{"formula": "orthorhombic Fe3NiB2", "sg": "Fmm2, No. 42", "xc": "DFT (PBEsol)", "density of states within about 0.2 eV of the Fermi level [states/eV per atom]": 0.747, "spin polarisation near the Fermi level [%]": -17.60, "largest spin moment on one atom [μB]": 1.974}
{"formula": "rhombohedral Al3GaO6", "sg": "R3, No. 146", "xc": "HSE06@PBE", "calculated smallest direct gap [eV]": 6.710, "expt.": "Al3GaO6 (alloy, R-3c): band gap = 7.88 eV (film, XPS energy-loss onset)"}